First-principles data

[DFT-r2SCAN] LaCoN3 in P4bm, no. 100: shear modulus μ = 51 GPa, Young's modulus E = 138 GPa
[DFT-r2SCAN] Mn3GeC in Pm-3m, no. 221: mean atomic volume = 12.8 Å³ per atom; vs expt.: Mn3GeC (I4/mcm): volume 11.68 Å³/atom (diffraction)